DFT results

At the PBEsol level, GdLaPd4 (F-43m, No. 216) shows a V/N of 19 Å^3/atom. When unstrained TiO2 (P42/mnm) is measured, the volume is 10.40 Å³/atom (diffraction). According to SevenNet-0 (machine-learned potential), titanium dioxide(B) (C2/m, No. 12) (-2% biaxial strain in the (001) plane) has a V/N of 12 Å^3/atom. At the CHGNet 0.3.0 (machine-learned potential) level, Mo2Rh3 (P-3m1, No. 164) shows a V/N of 15 Å^3/atom. At the PET-MAD-S 1.6+D3(BJ) (machine-learned potential) level, ordered Mg0.25Zn0.75F2 (Immm, No. 71) shows a V/N of 11 Å^3/atom.